First-principles data

Within G0W0 from HSE06, tetragonal In2GeTe in I-42d, no. 122 (start: HSE06) is found to have a lowest direct QP gap from one-shot GW starting from HSE06 of 0.60 eV and a minimum direct gap minus fundamental gap (G0W0 on HSE06) of 0.00 eV.
Within G0W0 from HSE06, tetradymite-type Sb2Te2Se (start: HSE06) is found to have a lowest direct QP gap from one-shot GW starting from HSE06 of 0.44 eV and a minimum direct gap minus fundamental gap (G0W0 on HSE06) of 0.00 eV. Experiment gives it a band gap of 0.34 eV (296 K, optical transmission).
Within G0W0 from HSE06, tetragonal MgCu2SiTe4 in I-42m, no. 121 (start: HSE06) is found to have a lowest direct QP gap from one-shot GW starting from HSE06 of 1.79 eV and a minimum direct gap minus fundamental gap (G0W0 on HSE06) of 0.04 eV.
Within G0W0 from HSE06, RbScO2 in R-3m (start: HSE06) is found to have a lowest direct QP gap from one-shot GW starting from HSE06 of 6.64 eV and a minimum direct gap minus fundamental gap (G0W0 on HSE06) of 0.41 eV.